DFT results

Calculations on AgCr2Li3O6 (C2/m) with PBE+U yield a magnetic moment per atom of 0.33 Bohr magnetons per atom.

With PBE+U, we obtain for Mn4GaAlO7 (P63/mmc) a magnetic moment per atom of 0.00 Bohr magnetons per atom.

With r2SCAN, we obtain for HfFe2 (Fd-3m) a magnetic moment per atom of 1.22 Bohr magnetons per atom. Measurements on it find a net moment of 1.12 μB/atom (at 4.2 K).

Calculations on CuF4Na2 (P21/c) (+1% uniaxial strain along [010]) with PBE yield a magnetic moment per atom of 0.14 Bohr magnetons per atom.